{"formula": "Sr₃In", "sg": "P4/mmm", "xc": "r2SCAN+rVV10", "cell volume per atom [Å³ per atom]": 44.2}
{"formula": "AgInAt₄", "sg": "I4̄", "case": "+0.8% (001) biaxial strain", "xc": "DFT (r2SCAN)", "calculated energy gap [eV]": 1.70}
{"formula": "In₄SbPBi₂", "sg": "I4̄", "xc": "DFT (PBEsol)", "heat of formation [eV atom⁻¹]": -0.02}
{"formula": "LaPdZnSi2", "sg": "I-4m2", "xc": "PET-OMAD-S (machine-learned potential)", "Voigt–Reuss–Hill shear modulus [GPa]": 56.48, "VRH-averaged elastic modulus E [GPa]": 144.2, "elastic constant C11 [GPa]": 171.1, "elastic constant C12 [GPa]": 61.66, "elastic constant C13 [GPa]": 80.03, "elastic constant C33 [GPa]": 184.3}
{"formula": "antifluorite Mg₂Si", "case": "-1.5% (110) biaxial strain", "xc": "mBEEF", "calculated minimum direct band gap [eV]": 2.570, "experimental value": "unstrained Mg2Si (Fm-3m): smallest direct gap = 2.17 eV (roughly, at 77 K, by reflectivity)"}
{"formula": "Ba₂TiSnO₆", "sg": "Fm3̄m", "xc": "DFT (r2SCAN)", "heat of formation [eV atom⁻¹]": -2.94}
{"formula": "L12 Ni₃Pd", "xc": "DFT (r2SCAN)", "density of states within about 0.2 eV of the Fermi energy [states/eV per atom]": 1.281, "average Fermi velocity [10⁵ m/s]": 2.946, "spin polarisation in the vicinity of the Fermi level [%]": -76.97, "largest local spin magnetic moment μ_spin [μB]": 0.869}
{"formula": "VTiCN", "sg": "R3m", "case": "under an applied pressure of 7.5 GPa", "xc": "rSCAN", "density of states within about 0.2 eV of the Fermi energy [states/eV per atom]": 0.400, "average Fermi velocity [10⁵ m/s]": 4.487}
{"formula": "ScGa₂Al₂N₅", "sg": "R3m", "xc": "GW (G0W0@HSE06)", "calculated minimum direct band gap [eV]": 4.145}
{"formula": "Sn₃GeS₂Se₆", "sg": "Pm", "xc": "rev-vdW-DF2", "heat of formation [eV atom⁻¹]": -0.29}
{"formula": "HfSn₃S₆Se₂", "sg": "C2/m", "xc": "hybrid DFT (HSE06)", "calculated minimum direct band gap [eV]": 1.253}
{"formula": "GaAl₄P₅", "sg": "I4̄m2", "xc": "DFT (PBEsol)", "transverse acoustic velocity vT in polycrystalline form [km s⁻¹]": 4.172, "Debye temperature from elastic wave velocities [K]": 505.9}
{"formula": "B2AsSb", "sg": "R3m", "case": "on the lattice of B2PSb", "xc": "evGW0@r2SCAN", "calculated energy gap [eV]": 1.17}
{"formula": "SrCu₂Ga", "sg": "R3̄m", "xc": "MACE-MPA-0 (machine-learned potential)", "cell volume per atom [Å³ per atom]": 21.6, "experimental value": "volume = 20.96 Å³/atom (diffraction)"}
{"formula": "AlBNAs", "sg": "Pmm2", "xc": "DFT (r2SCAN)", "remark": "without LO-TO splitting", "highest-frequency Γ mode without LO–TO splitting [1/cm]": 821}
{"formula": "AgCu₂Br₄", "sg": "I4̄", "xc": "hybrid DFT (HSE06)", "calculated energy gap [eV]": 0.00}